Computed values

Formula & Space group & System & Method & Computed energy gap [eV] & observed \\
\hline
Rb2PdC2 & P-3m1 & +0.75% biaxial strain in the (0001) plane & PW91 & 1.51 & Rb2PdC2 (P-3m1): optical gap 2.77 eV (at the absorption edge's inflection point, at an unstated temperature, by diffuse reflectance, on a powder) \\
RbSnBr3 (rubidium tin bromide) & Pm-3m & - & PBE0@PBE & 1.60 & - \\
AgLiCu2Te2 & P-3m1 & on the lattice of NaLiCu2Te2 & LDA & 0.00 & - \\
AlIn3As4 & P-43m & - & PBEsol & 0.22 & - \\
NaLiNbO2 & P3m1 & at 10 GPa & revTPSS & 0.00 & - \\
ZrO2 & P42/nmc & - & GW (G0W0@PBE) & 5.51 & band gap 5.8 eV (tetragonal) \\
Fe3PtNi4 & R-3m & - & AM05 & 0.00 & - \\
WMoS2Se2 & P-6m2 & - & B3PW91 & 1.40 & WMoS2Se2 (alloy, P63/mmc): optical gap 1.74 eV (nanostructure, UV-Vis absorbance) \\
LaLuO3 (lanthanum lutetium oxide) & P3m1 & -2.4% biaxial strain in the (0001) plane & HSE06@PBE & 6.04 & unstrained LaLuO3 (perovskite, Pnma): optical gap 5.6 eV \\
AgAu2N & P4/mmm & +1% biaxial strain in the (001) plane, other dimensions held & PBEsol & 0.00 & - \\
HfWO5 & Pm & - & HSEsol & 1.57 & - \\
InAl2As3 & P3m1 & - & r2SCAN & 1.37 & - \\